{"compound": "cubic HfFe5", "space_group": "F-43m, #216", "system": "(001) plane strained biaxially by -2%", "method": "PET-OMat-S (machine-learned potential)", "ΔE vs. the undeformed cell [meV per atom]": 8.125, "mean in-plane stress σ_∥ (positive = tensile) [GPa]": -5.145}
{"compound": "EuPtGe3", "space_group": "I4mm", "method": "MACE-MPA-0 (machine-learned potential)", "volume [Å³ per atom]": 20.7, "expt.": "volume = 20.05 Å³/atom (293 K, diffraction)"}
{"compound": "hexagonal Sr2Au2PAs", "space_group": "P-6m2, #187", "method": "PBEsol", "enthalpy of formation [eV/atom]": -0.93}
{"compound": "ReAu3Cu", "space_group": "C2/c", "method": "r²SCAN", "magnetic moment [Bohr magnetons per atom]": 0.45}
{"compound": "trigonal Ti3VC2P2", "space_group": "P-3m1, #164", "method": "HSE06", "theoretical VBM–CBM gap [eV]": 0.00}
{"compound": "InGa4N5", "space_group": "Cm", "system": "at 6 GPa", "method": "r²SCAN", "volume [Å³ per atom]": 11.8}
{"compound": "trigonal Hf3Ta2WN6", "space_group": "P3m1, #156", "system": "uniaxial strain ∥ [11-20]: -3%", "method": "PET-MAD-S 1.6 (machine-learned potential)", "ΔE vs. the undeformed cell [meV per atom]": 14.62, "uniaxial stress σ (positive in tension) [GPa]": -14.77}
{"compound": "rhombohedral InGaAl5P7", "space_group": "R3m, #160", "method": "PBEsol", "minimum optical phonon frequency ω_min at the Γ point (imaginary modes negative) [cm^-1]": 40.54, "average ε_∞": 8.952, "mean long-wavelength refractive index": 2.992}
{"compound": "orthorhombic Cs2ZnClI3", "space_group": "Immm, #71", "method": "PBEsol", "minimum optical phonon frequency ω_min at the Γ point (imaginary modes negative) [cm^-1]": -100.1}
{"compound": "rosiaite-type manganese antimonate", "method": "LDA", "remark": "doubtful: it includes the strain energy of another functional's geometry", "enthalpy of formation [eV/atom]": -1.48}
{"compound": "Ag3VTe4", "space_group": "P-43m", "method": "HSE06", "enthalpy of formation [eV/atom]": -0.26}
{"compound": "orthorhombic MnCr4Ir4", "space_group": "Imm2, #44", "method": "r²SCAN", "remark": "not the ground state; doubtful", "theoretical VBM–CBM gap [eV]": 0.00}
{"compound": "orthorhombic Co6Sn5Al", "space_group": "Cmmm, #65", "system": "(010) plane strained biaxially by +1.2%", "method": "PBEsol", "theoretical VBM–CBM gap [eV]": 0.00}
{"compound": "tetragonal TaNbO5", "space_group": "P4/nmm, #129", "method": "r²SCAN0", "theoretical lowest direct bandgap [eV]": 5.186}
{"compound": "beta-silver aluminate", "method": "M08-SO", "theoretical VBM–CBM gap [eV]": 5.10, "expt.": "band gap = 2.95 eV (orthorhombic β)"}
{"compound": "rhombohedral Al5Ga2P6As", "space_group": "R3m, #160", "system": "at p = 4 GPa", "method": "HSE06", "cell parameter a [Å]": 3.833, "unit-cell edge length c [Å]": 65.71, "mass per unit volume [g cm⁻³]": 3.189, "mean nearest-neighbour distance [Å]": 2.340, "minimum distance from As to its nearest neighbors [Å]": 2.377, "longest As–neighbour distance in the first coordination sphere [Å]": 2.415}
{"compound": "trigonal Cd5BeSSe5", "space_group": "P3m1, #156", "method": "PBEsol", "enthalpy of formation [eV/atom]": -0.52}
{"compound": "monoclinic GaAl3N3Sb", "space_group": "Cm, #8", "method": "HSE06", "average DOS within approximately ±0.2 eV of the Fermi level [states/eV per atom]": 0.173}
{"compound": "rhombohedral LaAlP2O6", "space_group": "R-3m, #166", "system": "at p = 5 GPa", "method": "r²SCAN", "remark": "doubtful", "hole effective mass (harmonic mean over directions) [m_e]": 2.850}
{"compound": "tetragonal ordered MnAl0.5Ga0.5", "space_group": "P4/mmm, #123", "method": "SevenNet-0 (machine-learned potential)", "remark": "without LO-TO splitting", "highest phonon wavenumber at q = 0 (without LO–TO splitting) [cm^-1]": 301}
{"compound": "orthorhombic MnFe", "space_group": "Pmma, #51", "method": "r²SCAN", "average DOS within approximately ±0.2 eV of the Fermi level [states/eV per atom]": 1.110, "average band velocity magnitude at E_F [10⁵ m/s]": 3.183}
{"compound": "tetragonal ditungsten nitride", "space_group": "P42/mnm, #136", "method": "SevenNet-l3i5 (machine-learned potential)", "enthalpy of formation [eV/atom]": 0.04, "expt.": "W2N (Fm-3m): formation enthalpy = -71.13 kJ/mol (298 K)"}
{"compound": "tetragonal CuZn2GaTe4", "space_group": "I-42m, #121", "method": "PBEsol", "enthalpy of formation [eV/atom]": -0.32}
{"compound": "rhombohedral SrVSb2", "space_group": "R-3m, #166", "method": "r²SCAN", "magnetic moment [Bohr magnetons per atom]": 0.37}
{"compound": "orthorhombic Ag3CuRu2", "space_group": "Amm2, #38", "system": "(001) plane strained biaxially by +1.5%", "method": "CHGNet 0.3.0 (machine-learned potential)", "ΔE vs. the undeformed cell [meV per atom]": 3.977, "mean in-plane stress σ_∥ (positive = tensile) [GPa]": 2.490}
{"compound": "triclinic C15Bi2O15W3", "space_group": "P-1, #2", "system": "at p = 1.5 GPa", "method": "HSE06", "theoretical lowest direct bandgap [eV]": 2.712}
{"compound": "monoclinic Cs4CuAgAs2", "space_group": "C2/m, #12", "method": "PET-OMAD-S (machine-learned potential)", "volume [Å³ per atom]": 34.1}
{"compound": "monoclinic Ba2N6BrCl", "space_group": "Pm, #6", "method": "vdW-DF2", "theoretical VBM–CBM gap [eV]": 4.19}
{"compound": "tetragonal EuLiTeF", "space_group": "P4/nmm, #129", "method": "SevenNet-l3i5 (machine-learned potential)", "remark": "without LO-TO splitting", "highest phonon wavenumber at q = 0 (without LO–TO splitting) [cm^-1]": 331}
{"compound": "triclinic ordered AlP0.5As0.5", "space_group": "P1, #1", "method": "SevenNet-0 (machine-learned potential)", "longitudinal wave speed c_L in a polycrystal [km/s]": 6.598, "v_t (polycrystal) [km/s]": 3.471, "elastic-constant Debye temperature T_D [K]": 411.7}
{"compound": "tetragonal AgHg2GaTe4", "space_group": "I-42m, #121", "system": "(001) plane strained biaxially by -0.75%", "method": "HSE06", "theoretical lowest direct bandgap [eV]": 0.570, "ΔE vs. the undeformed cell [meV per atom]": 0.556, "mean in-plane stress σ_∥ (positive = tensile) [GPa]": -0.346}
{"compound": "rhombohedral Cs2SrSe2O8", "space_group": "R-3m, #166", "method": "SevenNet-l3i5 (machine-learned potential)", "volume [Å³ per atom]": 18.9}